Simulation summary

r²SCAN+rVV10 run on germanane (germanium monohydride) (P-3m1) finished: theoretical minimum direct band gap = 1.274 eV
RPBE run on InGaPSb (Pmm2) (remark: doubtful: it includes the strain energy of another functional's geometry) finished: formation energy per atom = -0.2 eV atom⁻¹
DFT (PBE) run on AgCuSn2 (P-6m2) (remark: without LO-TO splitting) finished: highest phonon wavenumber at q = 0 (without LO–TO splitting) = 199 cm^-1
LDA+SOC run on In (R-3m) (remark: doubtful) finished: density of states within about 0.4 eV of the Fermi energy = 0.420 states/eV per atom
DFT (r2SCAN) run on BeZn3S4 (P3m1), (11-20) plane strained biaxially by -2% finished: strain perpendicular to the (11-20) plane = 1.723 %
DFT (PBE) run on In2SbAs (P-4m2), external pressure of 6 GPa finished: V/N = 30 A^3/atom
DFT (r2SCAN) run on LaPt5 (P6/mmm), +1.6% uniaxial strain along [1-100] finished: V/N = 19 A^3/atom [measured: unstrained LaPt5 (P6/mmm): volume = 18.42 Å³/atom (diffraction)]
DFT (PBEsol) run on WC3O8 (C2) finished: minimum distance from W to its nearest neighbors = 1.957 Å, maximum first-shell W–neighbour separation r_max = 1.970 Å
DFT (PBE) run on GeSi2 (Cm), uniaxially strained by +0.8% along [010] finished: V/N = 23 A^3/atom
DFT (PBE) run on Lu5Fe15C4 (P4/mmm) finished: maximum spin magnetic moment on a single atom = 2.370 μB
PBE+D3(BJ) run on BiSbTe3 (R3m) finished: V/N = 33 A^3/atom
DFT (PBEsol) run on Sr2SnMnO6 (P-3m1) (remark: not the ground state) finished: incompressibility = 72 GPa